First-principles data

Within PET-OMAD-S (machine-learned potential), hexagonal Na₆PBi [P6̄m2, hexagonal] ((0001) biaxial strain, ε_∥ = +2.25%, ε_⊥ = 0) (remark: without LO-TO splitting) is found to have a top optical phonon of 211 cm⁻¹. Within MACE-MPA-0 (machine-learned potential), hexagonal TiMoCo₆ [P6̄m2, hexagonal] (remark: without LO-TO splitting) is found to have a top optical phonon of 248 cm⁻¹. Within EAM (force field), monoclinic FePtNi₂ [P2/m, monoclinic] (remark: without LO-TO splitting) is found to have a top optical phonon of 284 cm⁻¹. orthorhombic SnO [Pmn2₁, orthorhombic] (shear strain of +1.8% between the [001] and [100] directions) was studied in PBE+D3(BJ) (remark: without LO-TO splitting), where its top optical phonon equals 463 cm⁻¹. Within r2SCAN, orthorhombic SnSi₂Ge₃ [Imm2, orthorhombic] (+1% [001] uniaxial strain, lateral dimensions fixed) (remark: without LO-TO splitting) is found to have a top optical phonon of 400 cm⁻¹. A sheet of Ge2SSe (+2% uniaxial strain in its plane, at right angles to a shortest lattice vector) was studied in CHGNet 0.3.0 (machine-learned potential) (remark: doubtful: it relaxed to a cell whose proportions differ from the given one's by over 8%; without LO-TO splitting), where its top optical phonon equals 226 cm⁻¹. AlN [F-43m] (-1% biaxial strain in the (111) plane) was studied in PBE+D3(BJ)-ATM (remark: without LO-TO splitting), where its top optical phonon equals 671 cm⁻¹. In experiments on AlN (F-43m), the highest zone-centre phonon is 646 cm⁻¹ (film, infrared spectroscopic ellipsometry). cubic Cs₃Sb (+1.2% axial strain in the [110] direction) was studied in PBEsol (remark: without LO-TO splitting), where its top optical phonon equals 74 cm⁻¹. Within PBEsol, hexagonal Be [P6₃/mmc, hexagonal] (external pressure of 16 GPa) (remark: without LO-TO splitting) is found to have a top optical phonon of 804 cm⁻¹. Within SevenNet-l3i5 (machine-learned potential), tetragonal ordered LiTa₀.₅Nb₀.₅O₃ [P4/m, tetragonal] (remark: without LO-TO splitting) is found to have a top optical phonon of 859 cm⁻¹. CuO [P42/mmc] (+2.4% uniaxial strain along [001], other dimensions held) was studied in LDA (remark: without LO-TO splitting), where its top optical phonon equals 522 cm⁻¹. Experimentally, unstrained CuO (monoclinic tenorite, C2/c) has a highest zone-centre phonon of 633.5 cm⁻¹ (powder, in situ Raman). Within PBEsol, rock-salt NbC [Fm-3m] (-0.8% biaxial strain in the (001) plane) (remark: without LO-TO splitting) is found to have a top optical phonon of 570 cm⁻¹. Measurements on unstrained NbC (Fm-3m) find a zone-centre TO phonon of 17 THz, or 567 cm⁻¹ (zone-centre optical mode, TO and LO not distinguished).